DFT results

GGA-PBE run on rhombohedral HfSiC2 (R3m), +1% biaxial strain parallel to (0001), zero out-of-plane strain finished: calculated band gap = 1.27 eV
GW (G0W0 from PBE) run on ZB InP, under an applied pressure of 6 GPa finished: calculated band gap = 1.76 eV [experiment: InP (sphalerite, F-43m) at ambient pressure: band gap 1.35 eV (at Γ)]
GGA-PBEsol run on TiRuCN (P4/mmm) finished: calculated band gap = 0.00 eV
GW (G0W0 from PBE) run on inverse perovskite LiBaF3, uniaxial strain ∥ [001]: +3% finished: calculated band gap = 9.66 eV [experiment: unstrained LiBaF3 (Pm-3m): optical gap 10.08 eV (single crystal, VUV absorption edge)]
GGA-PBE run on hexagonal YGa2 (P6/mmm), under biaxial strain of +2.4% in the (0001) plane finished: calculated band gap = 0.00 eV [experiment: unstrained YGa2 (C32, P6/mmm): band gap 0 eV (a metal, no gap)]
HSE06@PBE run on half-Heusler LiZnAs (F-43m), under biaxial strain of -2% in the (001) plane finished: calculated band gap = 1.50 eV [experiment: unstrained LiZnAs (F-43m): band gap 1.51 eV]
optB88-vdW run on MgBe2P2 (P-3m1) finished: calculated band gap = 0.80 eV
HSE run on Li2Zn2AsP (P-4m2) finished: calculated band gap = 1.53 eV
PW91 run on cubic LaB6 (Pm-3m), under an applied pressure of 5 GPa finished: calculated band gap = 0.00 eV
HSE06@PBE run on CdCl2-type CdBr2 (R-3m), +2.4% biaxial strain in the (0001) plane, other dimensions held finished: calculated band gap = 3.65 eV [experiment: unstrained CdBr2 (R-3m): band gap 4.47 eV]
HSE06@PBE run on MgZn2Te3 (I-4m2) finished: calculated band gap = 2.39 eV
HSE06@PBE run on rhombohedral ordered In0.5Al0.5N (R3m) finished: calculated band gap = 1.93 eV [experiment: In0.5Al0.5N (alloy, wurtzite, P63mc): optical gap 2.56 eV (film, sputtered on sapphire, degenerate n-type 10^20-10^21 cm-3, Burstein-Moss shifted)]